| formula | space group | case | theory | volume [Å³/atom] | observed |
|---|---|---|---|---|---|
| hexagonal Sn3C2Ge | P6_3mc | -0.75% (0001) biaxial strain | revTPSS | 19.6 | - |
| orthorhombic CdHg4Te5 | Imm2 | - | DFT-LDA | 33.5 | - |
| hexagonal ZrHf | P-6m2 | +1.5% (0001) biaxial strain | PET-OMat-S (machine-learned potential) | 23.4 | - |
| hexagonal Al2B2As3P | P-6m2 | - | r2SCAN+D3(BJ) | 18.6 | - |
| tetragonal WVGe2Si2 | P4/mmm | -2% (001) biaxial strain | r2SCAN meta-GGA | 13.4 | - |
| orthorhombic Zr2LaKO6 | Pmm2 | at a pressure of 8 GPa | GGA-PBE | 13.7 | - |
| orthorhombic Mo3WN2 | Imm2 | - | PET-OMAD-S (machine-learned potential) | 11.9 | - |
| tetragonal NbHfS4 | P-4m2 | - | MACE-MPA-0 (machine-learned potential) | 19.5 | - |
| tetragonal Mn6Er2P3 | I4_1/amd | - | GGA-PBE | 14.4 | - |
| TiWO5 | Pmc21 | +1% biaxial strain in the (001) plane | GGA-PBE | 16.8 | - |
| Ga4SbP3As2 | Cm | -1% biaxial strain in the (001) plane | GGA-PBEsol | 22.4 | - |
| trigonal PdCoMn | P3m1 | - | GGA-PBEsol | 12.8 | - |
| wurtzite MgO | P63mc | -1.6% uniaxial strain along [1-100] | rigid-ion Morse (force field) | 12.0 | unstrained MgO (Fm-3m): volume = 9.35 Å³/atom (300 K, diffraction) |
| Cd3Se2Te | Cmc21 | -1.2% uniaxial strain along [100] | bond-order (force field) | 29.4 | - |
| monoclinic Zn2SSe | Cm | - | SevenNet-0 (machine-learned potential) | 21.9 | - |
| WN | Fm-3m | - | DFT-LDA | 9.8 | WN (P-6m2): volume = 10.23 Å³/atom (diffraction) |
| In2S3 | R-3m | +1% uniaxial strain along [1-100] | PBE+D3(BJ) | 22.2 | unstrained In2S3 (R-3c): volume = 21.83 Å³/atom (diffraction) |
| elpasolite InAgCs2Cl6 | - | - | PET-OMat-S (machine-learned potential) | 30.3 | volume = 28.68 Å³/atom (213 K, diffraction) |
| monoclinic InTe | C2/m | -1.5% (001) biaxial strain | PBE+D3(BJ) | 30.5 | unstrained InTe (Fm-3m): volume = 29.22 Å³/atom (diffraction) |
| tetragonal In2PAs | P-4m2 | - | PET-OMAD-S (machine-learned potential) | 26.8 | - |
| tetragonal NaO4I | I4_1/a | - | DFT-LDA | 12.8 | volume = 14.18 Å³/atom (diffraction) |
| Ag2PdO2 | Immm | at 2 GPa | r2SCAN meta-GGA | 13.4 | Ag2PdO2 (Immm) at ambient pressure: volume = 13.56 Å³/atom (diffraction) |
| orthorhombic Sn2SSe | Pmm2 | uniaxially strained by -1.5% along [010] | GGA-PBE | 27.0 | - |
| epsilon-ZrH2 | - | - | GGA-PBE | 9.2 | volume = 9.09 Å³/atom (diffraction) |
| tetragonal Al2NP | P-4m2 | - | GGA-PBE | 15.1 | - |
| trigonal Ga7InP8 | P3m1 | +1% (0001) biaxial strain | GFN1-xTB (tight binding) | 23.1 | - |
| orthorhombic Al3InSb4 | Pmm2 | -0.75% (100) biaxial strain | GGA-PBE | 31.3 | - |
| tetragonal SnCa4As | I4mm | - | GGA-PBEsol | 28.7 | - |
| Co2RuO4 | Imma | - | CHGNet 0.3.0 (machine-learned potential) | 10.5 | - |
| trigonal MoWS3Te | P3m1 | - | MACE-MPA-0+D3(BJ) (machine-learned potential) | 19.2 | - |
| Hf2AlN3 | Immm | at 12 GPa | GGA-PBE | 10.4 | - |
| rhombohedral Ga2Al3P3As2 | R3m | - | LAK | 22.0 | - |